CuC2O2N2H10Cl2 (P-1): calculated and measured properties

### Volume
| source | value | notes |
|---|---|---|
| r2SCAN+rVV10 | 9.18 Å³/atom | calculated |
| expt. | 9.59 Å³/atom | 150 K, diffraction |